Simulation summary

Q: What does GGA-PBEsol give for trigonal LiIrS2 (space group P-3m1, no. 164)?
A: The B0 is 80 GPa.

Q: What does r2SCAN+rVV10 give for W2Ru (space group P-3m1)?
A: The enthalpy of formation is 0.23 eV atom⁻¹.

Q: What does r²SCAN give for orthorhombic MoV2C (space group Cmcm, no. 63)?
A: The volume per atom is 11.3 Å^3/atom.

Task: estimate the HSE06+D3 result for orthorhombic sulfuryl chloride (space group Fdd2, no. 43) (at 4 GPa).
Answer: volume per atom 17.7 Å^3/atom

Q: What does GGA-PBEsol give for orthorhombic Mg3PdAu5Zn3 (space group Imm2, no. 44) (uniaxially strained by +1.5% along [100], zero transverse strain)?
A: The DOS near EF (about ±0.4 eV) is 0.263 states/eV per atom, the elastic strain energy is 2.076 meV per atom and the uniaxial tensile stress (negative in compression) is 2.590 GPa.

Q: What does HSE12 give for delta-Al3Ni2 (strained +1.5% in shear between [1-100] and [0001])?
A: The calculated band-gap energy is 0.00 eV.

Q: What does GGA-PBEsol give for orthorhombic copper cobalt tin sulfide (space group Fmm2, no. 42) (-1% axial strain in the [010] direction)?
A: The volume per atom is 18.6 Å^3/atom.
In experiments on unstrained Cu2CoSnS4 (I-42m), the volume is 19.63 Å³/atom (diffraction).

Q: What does r²SCAN give for orthorhombic magnesium gallate (space group Cmce, no. 64)?
A: The volume per atom is 10.9 Å^3/atom.

Q: What does r²SCAN give for triclinic Ga3BPAs2Sb (space group P1, no. 1)?
A: The calculated minimum direct energy gap is 0.747 eV.

Q: What does PBE+U give for orthorhombic CrMnO3 (space group Pna2_1, no. 33)?
A: The highest spin magnetic moment among all atomic sites is 4.040 μB.

Task: estimate the MACE-MPA-0 (machine-learned potential) result for tetragonal MgCu2TiO4 (space group I-4, no. 82).
Answer: elastic constant C44 42.36 GPa, polycrystalline Poisson's ratio ν (Hill average) 0.379, aggregate compressional wave velocity VP 5.779 km s⁻¹, transverse acoustic velocity vT in polycrystalline form 2.548 km s⁻¹ and Debye temperature derived from elastic moduli 368.5 K

Q: What does HSE give for TaRh3B (space group Pm-3m) (remark: doubtful: it includes the strain energy of another functional's geometry)?
A: The enthalpy of formation is -0.44 eV atom⁻¹.